crystal  space group  system  method  remark  result  observed
TiCoGe  P-62m, #189  -  MACE-MPA-0 (machine-learned potential)  -  arithmetic mean of the Voigt and Reuss shear moduli 71.13 GPa; E<sub>VRH</sub> 188.7 GPa; elastic stiffness c11 248.8 GPa; elastic stiffness c12 122.4 GPa; elastic stiffness c13 157.8 GPa; elastic stiffness c33 263.8 GPa  -
Co<sub>8</sub>InGeAl<sub>6</sub>  Fmmm, #69  -  MACE-MPA-0 (machine-learned potential)  -  arithmetic mean of the Voigt and Reuss shear moduli 94.93 GPa; E<sub>VRH</sub> 242.2 GPa; ν<sub>H</sub> 0.276; longitudinal sound velocity v<sub>l</sub> (polycrystalline) 6.592 km s⁻¹; transverse sound velocity v<sub>t</sub> of the polycrystalline aggregate 3.668 km s⁻¹; Debye temperature from elastic constants 530.1 K  -
K<sub>2</sub>LiBi  Cmcm, #63  -  DFT-r2SCAN  -  arithmetic mean of the Voigt and Reuss shear moduli 8.44 GPa; E<sub>VRH</sub> 21.15 GPa; ν<sub>H</sub> 0.253; longitudinal sound velocity v<sub>l</sub> (polycrystalline) 2.793 km s⁻¹; transverse sound velocity v<sub>t</sub> of the polycrystalline aggregate 1.607 km s⁻¹  -
Cu<sub>2</sub>HgGeSe<sub>3</sub>Te  Cm, #8  -  PET-MAD-S 1.6 (machine-learned potential)  -  arithmetic mean of the Voigt and Reuss shear moduli 21.54 GPa; E<sub>VRH</sub> 57.33 GPa; ν<sub>H</sub> 0.331; longitudinal sound velocity v<sub>l</sub> (polycrystalline) 3.631 km s⁻¹; transverse sound velocity v<sub>t</sub> of the polycrystalline aggregate 1.826 km s⁻¹; Debye temperature from elastic constants 209.7 K  -
ZnSiO<sub>3</sub>  Pnma, #62  -  rigid-ion Morse (force field)  -  arithmetic mean of the Voigt and Reuss shear moduli 117.2 GPa; E<sub>VRH</sub> 302.8 GPa; ν<sub>H</sub> 0.292; longitudinal sound velocity v<sub>l</sub> (polycrystalline) 8.526 km s⁻¹; transverse sound velocity v<sub>t</sub> of the polycrystalline aggregate 4.621 km s⁻¹; Debye temperature from elastic constants 750.4 K  -
Hf<sub>3</sub>Pt<sub>4</sub>Ge<sub>4</sub>  Immm, #71  -  PET-OMat-S (machine-learned potential)  -  arithmetic mean of the Voigt and Reuss shear moduli 51.79 GPa; E<sub>VRH</sub> 140.8 GPa; ν<sub>H</sub> 0.360; longitudinal sound velocity v<sub>l</sub> (polycrystalline) 4.108 km s⁻¹; transverse sound velocity v<sub>t</sub> of the polycrystalline aggregate 1.923 km s⁻¹; Debye temperature from elastic constants 249.1 K  -
TiGeO<sub>4</sub>  I-4, #82  -  DFT-PBEsol  -  arithmetic mean of the Voigt and Reuss shear moduli 9.43 GPa; E<sub>VRH</sub> 21.57 GPa; elastic stiffness c11 34.91 GPa; elastic stiffness c12 -16.00 GPa; elastic stiffness c13 5.48 GPa  -
BaYNaTe<sub>3</sub>  Cmcm, #63  keeping the BaYAgTe<sub>3</sub> lattice  PET-OMAD-S (machine-learned potential)  -  arithmetic mean of the Voigt and Reuss shear moduli 21.17 GPa; E<sub>VRH</sub> 54.00 GPa; ν<sub>H</sub> 0.275; longitudinal sound velocity v<sub>l</sub> (polycrystalline) 3.484 km s⁻¹; transverse sound velocity v<sub>t</sub> of the polycrystalline aggregate 1.940 km s⁻¹; Debye temperature from elastic constants 204.5 K  -
V<sub>4</sub>Ta<sub>5</sub>  I4/mmm, #139  -  PET-OMat-S (machine-learned potential)  -  arithmetic mean of the Voigt and Reuss shear moduli 29.85 GPa; E<sub>VRH</sub> 84.77 GPa; elastic stiffness c11 228.3 GPa; elastic stiffness c12 152.5 GPa; elastic stiffness c13 150.6 GPa; elastic stiffness c33 225.7 GPa  -
MgAl<sub>2</sub>GeO<sub>6</sub>  R3, #146  -  DFT-PBEsol  -  arithmetic mean of the Voigt and Reuss shear moduli 125.9 GPa; E<sub>VRH</sub> 315.5 GPa; elastic stiffness c11 404.5 GPa; elastic stiffness c12 148.3 GPa; elastic stiffness c13 106.1 GPa  -
AcFeO<sub>6</sub>I  P312, #149  -  SevenNet-0 (machine-learned potential)  -  arithmetic mean of the Voigt and Reuss shear moduli 38.60 GPa; E<sub>VRH</sub> 103.1 GPa; elastic stiffness c11 169.5 GPa; elastic stiffness c12 96.91 GPa; elastic stiffness c13 71.98 GPa; elastic stiffness c33 134.7 GPa  -
V<sub>3</sub>Re<sub>4</sub>Si  Pmmm, #47  -  MACE-MPA-0 (machine-learned potential)  -  arithmetic mean of the Voigt and Reuss shear moduli 119.2 GPa; E<sub>VRH</sub> 318.1 GPa; ν<sub>H</sub> 0.334; longitudinal sound velocity v<sub>l</sub> (polycrystalline) 5.852 km s⁻¹; transverse sound velocity v<sub>t</sub> of the polycrystalline aggregate 2.922 km s⁻¹; Debye temperature from elastic constants 407.3 K  -
Cr<sub>2</sub>TaWN<sub>4</sub>  P3m1, #156  -  PET-OMat-S (machine-learned potential)  -  arithmetic mean of the Voigt and Reuss shear moduli 38.59 GPa; E<sub>VRH</sub> 109.6 GPa; elastic stiffness c11 320.9 GPa; elastic stiffness c12 210.9 GPa; elastic stiffness c13 165.8 GPa; elastic stiffness c33 345.9 GPa  -
Hf<sub>2</sub>RePt  P4/mmm, #123  -  DFT-HSE06  doubtful: differences from other cells or methods may come from unequal k-meshes, smearings or other settings  arithmetic mean of the Voigt and Reuss shear moduli 92.56 GPa; E<sub>VRH</sub> 241.7 GPa; elastic stiffness c11 350.7 GPa; elastic stiffness c12 153.2 GPa; elastic stiffness c13 124.5 GPa; elastic stiffness c33 357.7 GPa  -
Pd12AuGe3  P4/mmm  -  PET-OMat-S (machine-learned potential)  -  arithmetic mean of the Voigt and Reuss shear moduli 39.57 GPa; E<sub>VRH</sub> 109.3 GPa; elastic stiffness c11 181.9 GPa; elastic stiffness c12 140.9 GPa; elastic stiffness c13 136.7 GPa; elastic stiffness c33 184.9 GPa  -
Ga<sub>2</sub>Al<sub>2</sub>PSb<sub>3</sub>  C2, #5  keeping the Ga<sub>2</sub>Al<sub>2</sub>AsSb<sub>3</sub> lattice  DFT-PBEsol  -  arithmetic mean of the Voigt and Reuss shear moduli 32.87 GPa; E<sub>VRH</sub> 81.35 GPa; ν<sub>H</sub> 0.237; longitudinal sound velocity v<sub>l</sub> (polycrystalline) 4.615 km s⁻¹; transverse sound velocity v<sub>t</sub> of the polycrystalline aggregate 2.709 km s⁻¹  -
alpha-NbO<sub>2</sub>  I4<sub>1</sub>/a, #88  -  DFT-PBEsol  -  arithmetic mean of the Voigt and Reuss shear moduli 84.64 GPa; E<sub>VRH</sub> 226.2 GPa; elastic stiffness c11 372.5 GPa; elastic stiffness c12 112.1 GPa; elastic stiffness c13 181.8 GPa  shear modulus = 97.19 GPa (tetragonal, 296 K, Hill average from single-crystal constants, ultrasonic pulse), C11 = 433 GPa (295 K, ultrasonic velocities), C12 = 93 GPa (single crystal, 293 K), C13 = 171 GPa (low-temperature phase (distorted rutile), single crystal, low temperature)
AuPd4  Immm  -  PET-OMat-S (machine-learned potential)  -  arithmetic mean of the Voigt and Reuss shear moduli 33.63 GPa; E<sub>VRH</sub> 94.16 GPa; structural energy difference relative to the I4/mmm form -3.70 meV per atom; ν<sub>H</sub> 0.400; longitudinal sound velocity v<sub>l</sub> (polycrystalline) 3.932 km s⁻¹; transverse sound velocity v<sub>t</sub> of the polycrystalline aggregate 1.605 km s⁻¹  -
PbSnS3  Cmcm  -  PET-MAD-S 1.6 (machine-learned potential)  -  arithmetic mean of the Voigt and Reuss shear moduli 24.82 GPa; E<sub>VRH</sub> 60.59 GPa; ν<sub>H</sub> 0.221; longitudinal sound velocity v<sub>l</sub> (polycrystalline) 3.426 km s⁻¹; transverse sound velocity v<sub>t</sub> of the polycrystalline aggregate 2.051 km s⁻¹; Debye temperature from elastic constants 235.0 K  -
Nb2CuAl3  R-3m  -  DFT-PBEsol  -  arithmetic mean of the Voigt and Reuss shear moduli 120.4 GPa; E<sub>VRH</sub> 289.2 GPa; elastic stiffness c11 315.6 GPa; elastic stiffness c12 70.31 GPa; elastic stiffness c13 85.19 GPa; elastic stiffness c33 341.3 GPa  -
H<sub>6</sub>FeO<sub>3</sub>F<sub>3</sub>  R3m, #160  -  PET-OMat-S (machine-learned potential)  not the ground state; doubtful: it relaxed to a cell whose proportions differ from the given one's by over 8%  arithmetic mean of the Voigt and Reuss shear moduli 6.45 GPa; E<sub>VRH</sub> 18.14 GPa; elastic stiffness c11 57.82 GPa; elastic stiffness c12 37.26 GPa; elastic stiffness c13 30.84 GPa; elastic stiffness c33 26.99 GPa  -
InGa<sub>2</sub>Al<sub>3</sub>As<sub>6</sub>  R3, #146  -  DFT-PBEsol  -  arithmetic mean of the Voigt and Reuss shear moduli 36.81 GPa; E<sub>VRH</sub> 93.59 GPa; elastic stiffness c11 122.7 GPa; elastic stiffness c12 47.37 GPa; elastic stiffness c13 33.06 GPa  -
V<sub>4</sub>CrS<sub>4</sub>  I4/m, #87  -  PET-OMat-S (machine-learned potential)  -  arithmetic mean of the Voigt and Reuss shear moduli 75.80 GPa; E<sub>VRH</sub> 187.1 GPa; elastic stiffness c11 205.1 GPa; elastic stiffness c12 102.3 GPa; elastic stiffness c13 66.96 GPa; elastic stiffness c33 181.8 GPa  -
Ag2CdGeSSe3  Aem2  -  PET-OMAD-S (machine-learned potential)  -  arithmetic mean of the Voigt and Reuss shear moduli 14.56 GPa; E<sub>VRH</sub> 40.19 GPa; maximum zone-centre vibrational frequency of the computational cell 339.1 cm⁻¹; total-energy difference E − E(ordered Cm) 0.443 meV per atom; ν<sub>H</sub> 0.380; longitudinal sound velocity v<sub>l</sub> (polycrystalline) 3.659 km s⁻¹  -